Calculated properties

compound & symmetry & functional & volume [Å³/atom] & experimental value \\
\hline
niobium monoarsenide & I4$_{1}$md & DFT-PBEsol & 17.1 & volume 17.39 Å³/atom (diffraction) \\